Cd3CaO4 in Cmmm; HSE06 (remark: doubtful: it includes the strain energy of another functional's geometry); formation energy -1.56 eV/atom
Sr4GeTeSe4 in I4/m; N12 (remark: doubtful); hole effective mass (harmonic mean over directions) 0.217 m_e
ZrGa2-type TiAl2, +1.5% biaxial strain parallel to (100); vdW-DF2; theoretical bandgap energy 0.00 eV
ordered Mg0.2Zn0.8O in Immm, +2% equibiaxial strain in (001), other strain components zero; PBEsol; E_strain 9.153 meV atom⁻¹; average in-plane stress (σxx + σyy)/2 (tensile > 0) 7.630 GPa
Hf6PtAl2 in P-62m; TASK; DOS within ~0.2 eV of EF 0.617 states/eV per atom
L12 YPd3 in Pm-3m; LDA; DOS within ~0.2 eV of EF 0.526 states/eV per atom; mean magnitude of the group velocity on the Fermi surface 4.299 10⁵ m/s
Pb4HgSe5 in R-3m; PET-MAD-S 1.6 (machine-learned potential); C11 37.27 GPa; C12 73.24 GPa; C13 39.76 GPa; C33 70.10 GPa; C44 -23.73 GPa
Na2BeGeP2 in P3m1, in the unit cell of Na2BeGeAs2; LDA; median energy of optical excitations 3.312 eV
Ca2Bi2S7 in Imma; MACE-MPA-0 (machine-learned potential); shear modulus (VRH average) 17.72 GPa; E_Hill 48.22 GPa; ν_VRH 0.361; polycrystalline longitudinal sound velocity 4.345 km/s; transverse wave speed cT in a polycrystalline solid 2.026 km/s; elastic-constant Debye temperature TD 231.4 K
ScAl2C6 in P6/mmm, on the lattice of ScAl2B6; r2SCAN; theoretical bandgap energy 0.00 eV
MgNbO3 in Cmcm; HSE06; DOS within ~0.2 eV of EF 0.104 states/eV per atom
BeZn3Te4 in I-42m; r2SCAN; shear modulus (VRH average) 29.29 GPa; E_Hill 74.05 GPa; C11 78.80 GPa; C12 39.22 GPa; C13 39.24 GPa
PbZrO3 in R-3c; r2SCAN; V/N 14.2 Å3/atom; vs experimental value: PbZrO3 (Pbam): volume = 14.27 Å³/atom (100 K, diffraction)
Ag3Sn5 in Cm; PBEsol; DOS within ~0.2 eV of EF 0.393 states/eV per atom
Hf2Ni2AlAs in I-42d, +2% strain applied along the [001] axis; HSE06; average lateral strain -0.498 %
TaCo in Immm; vdW-DF-C09 (remark: doubtful: it includes the strain energy of another functional's geometry); E − E(Pnma) 54.77 meV atom⁻¹
V3Te2Se2 in C2/m, (010)-layered antiferromagnetic order; PBEsol; density 7.029 g/cm^3; average nearest-neighbor distance ⟨dNN⟩ 2.499 angstrom
NbPt2Ni in I4/mmm; HISS; V/N 14.2 Å3/atom
Mn2Al in I4/mmm; WC; DOS within ~0.2 eV of EF 0.943 states/eV per atom; mean magnitude of the group velocity on the Fermi surface 2.128 10⁵ m/s
VHfCN in R3m; rSCAN; theoretical bandgap energy 0.00 eV
ordered Ga0.5Al0.5P0.625As0.375 in Pmm2, at 4 GPa; PBEsol; V/N 20.3 Å3/atom
ordered Sn1.5Si0.5C3 in R3m; r2SCAN+rVV10; V/N 13.3 Å3/atom
Ni5AuIn2 in I4/mmm; HISS (remark: doubtful); spin polarisation in the vicinity of the Fermi level 1.00 %; shear modulus (VRH average) 48.01 GPa; E_Hill 125.9 GPa; C11 155.5 GPa; C12 79.90 GPa; C13 93.15 GPa
Ge3SSe2Te3 in P3m1; r2SCAN+rVV10; formation energy -0.02 eV/atom
Mn2NiIn3 in P4/mmm; r2SCAN; DOS within ~0.2 eV of EF 0.548 states/eV per atom; spin polarisation in the vicinity of the Fermi level -44.30 %; largest local spin magnetic moment μ_spin 3.760 Bohr magnetons
ordered Cd0.5Zn0.5Te in P3m1; Stillinger-Weber (force field); V/N 31.0 Å3/atom
ordered HfTa0.5Nb0.5Cr4 in P-4m2; MS-B86bl; formation energy 0.02 eV/atom
Y3VCo8 in R3m; r2SCAN (remark: doubtful); V/N 14.7 Å3/atom
LuSe5 in Cmcm, at 4.5 GPa; HSE06+D3(BJ); theoretical bandgap energy 0.00 eV
Rb2NaBi in P63/mmc; PBEsol (remark: without LO-TO splitting); highest-frequency Γ mode without LO–TO splitting 133 1/cm
Cd3Zn4Te7 in Cm; HSE06; lattice parameter a 14.81 angstrom; cell parameter along the b axis 4.460 angstrom; unit cell dimension c 13.46 angstrom; density 5.604 g/cm^3; average nearest-neighbor distance ⟨dNN⟩ 2.699 angstrom; angle between the a and c axes of the conventional cell 95.91 deg
Zn6SSeTe4 in Cm; Stillinger-Weber (force field); shear modulus (VRH average) 16.00 GPa; E_Hill 42.68 GPa; ν_VRH 0.334; polycrystalline longitudinal sound velocity 3.648 km/s; transverse wave speed cT in a polycrystalline solid 1.821 km/s; elastic-constant Debye temperature TD 197.8 K